C2 N2 in Pa-3 was studied in r2SCAN+rVV10, where its calculated band-gap energy equals 5.26 eV.
Within DFT-HSE06, O6 Sb1 Ti1 Y1 in P-31c is found to have a calculated band-gap energy of 4.75 eV.
C2 Co1 N2 S2 in C2/m was studied in r2SCAN+U, where its calculated band-gap energy equals 2.14 eV. In the lab, C2 Co1 N2 S2 (C2/m) shows a band gap of 3.2 eV (powder, diffuse reflectance).
the bismuth scandium oxide BiScO4 in P2/c was studied in r2SCANh, where its calculated band-gap energy equals 2.51 eV.
the bismuth tin selenide Bi2SnSe4 in R-3m was studied in DFT-HSE06, where its calculated band-gap energy equals 0.74 eV.
Within DFT-HSE06, Ti2SiN in P63/mmc is found to have a calculated band-gap energy of 0.00 eV.
Within DFT-HSE06, LuMgCrS4 in Imma is found to have a calculated band-gap energy of 2.41 eV.
FeCd15Sn16As24P8 in P1 was studied in r2SCAN+rVV10, where its calculated band-gap energy equals 0.29 eV.
Within DFT-HSE06, Pd7Cd4Ga6 intermetallic in Im-3m is found to have a calculated band-gap energy of 0.00 eV.
the barium chromium hafnium oxide Ba24CrHf5O36 in P-1 was studied in DFT-r2SCAN, where its calculated band-gap energy equals 0.81 eV.
Within DFT-HSE06, the mercury zinc selenide HgZn2Se3 in Cc is found to have a calculated band-gap energy of 1.44 eV.
B2 S6 Sr3 in R-3c was studied in DFT-HSE06, where its calculated band-gap energy equals 3.65 eV.
Within r2SCAN+rVV10, cubic ZrOS is found to have a calculated band-gap energy of 2.82 eV.
Within DFT-HSE06, thortveitite-type Lu2Si2O7 is found to have a calculated band-gap energy of 6.49 eV. In experiments on it, the optical gap is 7.15 eV (10 K, exciton peak in synchrotron VUV luminescence excitation).
Within DFT-r2SCAN, the terbium cobalt germanide TbCoGe in Pnma (remark: 4f levels left out) is found to have a calculated band-gap energy of 0.00 eV.
Within DFT-r2SCAN, RbMgPO4 in Pnma is found to have a calculated band-gap energy of 4.94 eV.
ordered Mg0.5Zn0.5SnAsP in C2 was studied in DFT-HSE06, where its calculated band-gap energy equals 1.34 eV.
O6 Si2 Zr1 in C2/c was studied in DFT-HSE06, where its calculated band-gap energy equals 5.88 eV.
Within r2SCANh, Ca16 O48 Sb1 Sn15 in P-1 is found to have a calculated band-gap energy of 0.00 eV.
Within DD-RSH-CAM with spin-orbit coupling, ordered Mg0.8Hg0.2S in I-4 is found to have a calculated band-gap energy of 4.27 eV.
Within DFT-HSE06, Cd1 In1 Sb1 Te1 in R3m is found to have a calculated band-gap energy of 0.82 eV.
Within DFT-HSE06, NaLaPdO3 in P-1 is found to have a calculated band-gap energy of 3.34 eV.
Within DFT-HSE06, Ca2 O9 Rb2 Si3 in Pc is found to have a calculated band-gap energy of 5.86 eV.
Within DFT-HSE06, ordered Ga0.2Al0.8Sb in Imm2 is found to have a calculated band-gap energy of 1.58 eV. Experiment gives Ga0.2Al0.8Sb (alloy, F-43m) a band gap of 1.49 eV (300 K, cast ingot, p-type 8.6e17 to 2.8e18 cm-3, optical).
TlSe-type TlInS2 was studied in DFT-HSE06, where its calculated band-gap energy equals 1.49 eV. Experiment gives TlInS2 (monoclinic layered, C2/c) a band gap of 2.23 eV (300 K, optical measurements).
the scandium iridium oxide Sc2IrO6 in P42/mnm was studied in DFT-HSE06, where its calculated band-gap energy equals 1.52 eV.
Ca1 Cs12 Hg11 Sb12 Se36 in Cm was studied in DFT-HSE06, where its calculated band-gap energy equals 1.87 eV.
Ag8 B7 C32 N32 Pd1 in P1 was studied in DFT-HSE06, where its calculated band-gap energy equals 0.07 eV.
Within DFT-HSE06, the gallium aluminum phosphide GaAl2P3 in Cc is found to have a calculated band-gap energy of 2.27 eV.
Within DFT-HSE06, HoHCl2 in P63/mmc (remark: 4f levels left out) is found to have a calculated band-gap energy of 5.40 eV.
xenotime-type DyAsO4 was studied in DFT-HSE06 (remark: 4f levels left out), where its calculated band-gap energy equals 6.08 eV.
Within HSE06+D3, Cd2 Se1 Te2 Zn1 in Cmc21 is found to have a calculated band-gap energy of 1.85 eV.